Q: What does r²SCAN give for RePt8 [I4/mmm]?
A: The crystal density is 21.21 g/cm³, the mean nearest-neighbor separation is 2.720 Å, the lattice parameter a is 8.368 Å, the lattice parameter c is 3.906 Å and the ⟨d_NN⟩ (Re site, 12-fold coordination) is 2.734 Å.

Task: estimate the r²SCAN result for MgCuAl [Imma] (remark: without LO-TO splitting).
Answer: highest Γ-point phonon frequency 445 cm-1

Task: estimate the HSE result for TiMo7 [P4/mmm].
Answer: formation energy from the elements -0.1 eV per atom

Task: estimate the mBJ result for AgCuSc2Se4 [I-42m] (+1.5% uniaxial strain along [001]).
Answer: calculated VBM–CBM gap 1.5 eV

Q: What does SOGGA give for Pb6SSe3Te2 [Pmm2]?
A: The formation energy from the elements is -0.4 eV per atom.

Q: What does HSE12 give for TiP-type ZrAs [P63/mmc]?
A: The DOS within ~0.2 eV of E_F is 0.231 states/eV per atom.

Task: estimate the HSE12s result for Ca2La4CoNi3 [Cm] (+2% (001) biaxial strain).
Answer: DOS within ~0.2 eV of E_F 0.747 states/eV per atom, energy relative to the unstrained structure 5.111 meV/atom and mean biaxial stress (tension positive) 1.358 GPa

Task: estimate the r²SCAN result for LuO3 [Cmcm] (+2% (001) biaxial strain).
Answer: maximum first-shell Lu–neighbour separation r_max 2.199 Å and lattice strain Δd/d_0 of the (001) planes -1.396 %

Q: What does PET-OMat-S (machine-learned potential) give for ZrSi2 [Cmcm] (at p = 12 GPa)?
A: The min. optical phonon freq. at Γ (imag. as negative) is 173.4 cm-1.

Q: What does GGA-PBEsol give for ThO2 [Fm-3m] (at p = 3 GPa) (remark: without LO-TO splitting)?
A: The highest Γ-point phonon frequency is 460 cm-1.
As measured, ThO2 (Fm-3m) has a highest zone-centre phonon of 466 cm⁻¹ (by Raman spectroscopy, on a single crystal).

Q: What does GGA-PBEsol give for Sc2Ta3TiFe6 [I4mm]?
A: The E_mix (ref. ScTi2Fe3 and ScTa2Fe3, both P4/mmm) is -14.28 meV/atom, the VRH Poisson's ratio is 0.307, the polycrystalline longitudinal sound velocity is 5.441 km/s, the transverse wave speed c_T in a polycrystalline solid is 2.871 km/s and the elastic-constant Debye temperature T_D is 398.5 K.

Task: estimate the HSE result for HfRu2Ti [P4/mmm].
Answer: DOS within ~0.2 eV of E_F 0.155 states/eV per atom

Task: estimate the GGA-PBEsol result for Cs2PbBr4 [C2/m].
Answer: formation energy from the elements -1.6 eV per atom

Q: What does HSE06+BSE give for Mg2AlIn3O8 [R-3m]?
A: The n_BSE(589 nm) is 1.958.

Q: What does DFT-LDA give for Ni2Te [Cmcm] (+1.5% biaxial strain in the (010) plane)?
A: The DOS within ~0.2 eV of E_F is 1.065 states/eV per atom, the energy relative to the unstrained structure is 2.518 meV/atom and the mean biaxial stress (tension positive) is 1.551 GPa.

Q: What does MS0 give for InGaAl2N4 [I-4]?
A: The calculated minimum direct energy gap is 2.440 eV.